SiS2 (space group No. 122), on the lattice of GeS2 by GW (G0W0@PBE) → computed band-gap energy 4.77 eV
SnSc2Te4, 2D form by LDA → computed band-gap energy 0.36 eV
corundum V2O3 (space group R-3c), -2% biaxial strain in the (10-10) plane by r2SCAN → computed band-gap energy 0.00 eV; vs experiment: unstrained V2O3 (phase not stated): band gap 0.66 eV (low-temperature insulating phase)
CdZn3S3Se (space group P3m1), +4.5% biaxial strain in the (0001) plane, other dimensions held by WC → computed band-gap energy 1.09 eV
PbSi2C3 (space group No. 156) by HSE06+D3(BJ) → computed band-gap energy 1.13 eV
Sb4S4BrI3 (space group Pm), -0.5% uniaxial strain along [001] by PBE+D3(BJ) → computed band-gap energy 1.46 eV
YScIn2N4 (space group No. 10) by PBE → computed band-gap energy 1.82 eV
Ge2Si9C (space group P3m1) by LAK → computed band-gap energy 0.00 eV
MgCdSnGeO6 (space group No. 146), +3% biaxial strain in the (0001) plane by vdW-DF-cx → computed band-gap energy 0.92 eV
Pb3ZrTi2O9 (space group No. 25), +3% biaxial strain in the (010) plane by HSE06 → computed band-gap energy 3.49 eV
KFe2BiAs (space group No. 107), +1.5% biaxial strain in the (100) plane by PBEsol → computed band-gap energy 0.00 eV
berthierite (FeSb2S4), at 4 GPa by GLLB-SC → computed band-gap energy 0.80 eV
cubic GeTe by LDA (remark: doubtful: the gap is so narrow that the bands may be crossed or inverted) → computed band-gap energy 0.13 eV; vs experiment: GeTe (R3m): optical gap 0.8 eV (crystalline, approximate absorption edge, probably Burstein-shifted above the true gap)
Cs3AuTe (space group No. 194), at 2 GPa by HSE06@PBE → computed band-gap energy 2.00 eV
InSi2TaO8 (space group I-4m2) by PBE → computed band-gap energy 3.56 eV
SnGe3Si2N8 (space group No. 44), -2% biaxial strain in the (001) plane by HSE06@PBE → computed band-gap energy 3.46 eV
Bi2Se2Te, 2D form, +1.6% biaxial strain in its plane by HSE06@PBE → computed band-gap energy 1.58 eV
GeO2 (space group No. 181) by r2SCAN → computed band-gap energy 4.03 eV; vs experiment: GeO2 (amorphous): optical gap 5.63 eV
In2SeS (space group No. 187) by PBE+D3(BJ) → computed band-gap energy 0.51 eV
In6Se7 (space group P21/m), at 1 GPa by PBEsol → computed band-gap energy 0.00 eV; vs experiment: In6Se7 (P21/m) at ambient pressure: band gap 0.73 eV (300 K, microtransmittance)
NiCu2Ru (space group No. 123) by PBEsol → computed band-gap energy 0.00 eV
Y2ScInN4 (space group No. 160), -4.5% biaxial strain in the (0001) plane by PBE → computed band-gap energy 0.44 eV
Sr2SnGeF8 (space group No. 99) by r2SCAN+SOC → computed band-gap energy 4.08 eV
InGaSb2 (space group No. 156), -4.5% uniaxial strain along [0001] by PBE → computed band-gap energy 0.00 eV; vs experiment: unstrained Ga0.5In0.5Sb (alloy, F-43m): band gap 0.34 eV
CuInC2O6 (space group No. 148), +2.25% biaxial strain in the (0001) plane by HSE06 → computed band-gap energy 2.10 eV
HfO2 (space group P42/nmc), -1% biaxial strain in the (001) plane by PBE → computed band-gap energy 4.69 eV; vs experiment: unstrained HfO2 (monoclinic, P21/c): band gap 6.0 eV (approximate)
GeSi2 (space group No. 164) by HSE06@PBE → computed band-gap energy 1.11 eV
Y2Ag2MgSn (space group No. 156) by revPBE → computed band-gap energy 0.00 eV
Ag2HfMoF12 (space group Cmmm), +2% uniaxial strain along [010], other dimensions held by PBE0 (remark: doubtful: the step to a band edge, which was taken from another method's bands, may not hold here) → computed band-gap energy 1.52 eV
Al2SeS (space group No. 187), -0.75% biaxial strain in the (0001) plane by GW (G0W0@PBE) → computed band-gap energy 2.16 eV
Cs2YAgCl6 (space group No. 139) by PBEsol → computed band-gap energy 3.69 eV
alpha-CsSO2F (space group Pnma), -3% biaxial strain in the (001) plane, other dimensions held by PBE0@PBE → computed band-gap energy 6.94 eV